Calculations on CdZnSeTe [I212121] with HSE06 yield a theoretical largest spacing between adjacent energy levels near the Fermi level of 1.661 eV and a theoretical HOMO-LUMO gap of 1.661 eV.

Calculations on the (101) surface of Ru2CuAl3 [P4/mmm] (11.4 Å film) with r2SCAN yield a density of electronic states g(E) within roughly 0.2 eV on either side of the Fermi level of 0.399 states/eV per atom.

Calculations on the (110) surface of MnAuCuAl [F-43m] (8.6 Å film) with LDA yield a net magnetization of 1.0 μB/atom.

Calculations on a neutral Mo-on-Ta antisite (next to 4 Mo and 4 Nb) in Ta4NbMo3 [Pmmm] (32-atom cell) with HSE06 yield a density of electronic states g(E) within roughly 0.4 eV on either side of the Fermi level of 0.755 states/eV per atom.

With HSE06, we obtain for the (110) face of CaSc4Pd5 [P4/mmm] (9.4 Å thick layer) a density of electronic states g(E) within roughly 0.2 eV on either side of the Fermi level of 0.493 states/eV per atom.

With PBEsol, we obtain for Mg4SnSe5 [Imm2] a formation enthalpy of -1.0 eV atom⁻¹.

Calculations on the neutral point defect B(i) in Au3In4 [C2/m] (supercell of 28 atoms) with r2SCAN yield a maximum atomic displacement in the host lattice of 0.722 angstrom.

Calculations on the (10-10) face of Ca3Au2AgIn3 [P-62m] (6.8 Å thick layer) with PBEsol yield a work function of 3.1 eV.

Calculations on SrCu2O2 [I4_1/amd] with HSE06 yield a cell length a of 5.499 angstrom and a lattice constant c of 9.791 angstrom. As measured, it has a = 5.48, c = 9.82 Å.

With HSE06, we obtain for the (101) face of Rh2Pt [I4/mmm] (10.5 Å thick layer) a density of electronic states g(E) within roughly 0.2 eV on either side of the Fermi level of 0.945 states/eV per atom.

With PBEsol, we obtain for RbCuTe3 [C2/c] a mean atomic volume of 32 Å^3/atom.

Calculations on the point defect Mn(Pt) in L12 TiPt3 [Pm-3m] (site fraction 1/24) with HSE06 (remark: doubtful) yield a net spin magnetic moment per cell of 2.336 μB.

Calculations on the (100) surface of FePt4 [I4/m] (9.2 Å film) with HSE06 yield a theoretical band-gap energy of 0.0 eV.

With vdW-DF-cx, we obtain for the point defect Pd(Ru) in RuCoCu2 [P4/mmm] (site fraction 1/9) a density of electronic states g(E) within roughly 0.4 eV on either side of the Fermi level of 1.182 states/eV per atom, a spin polarization around the Fermi energy of -35.29 % and a max. atomic spin moment m_s of 1.734 μB.

With r2SCAN, we obtain for the (001) face of VAlO3 [P2_1/m] (14.0 Å thick layer) (remark: not the ground state) a max. atomic spin moment m_s of 1.688 μB.

With HSEsol, we obtain for the (101) face of Ba3Ti2O6 [I4/mmm] (3.9 Å thick layer) (remark: doubtful: it includes the strain energy of another functional's geometry) a surface energy σ of 0.9 J m-2.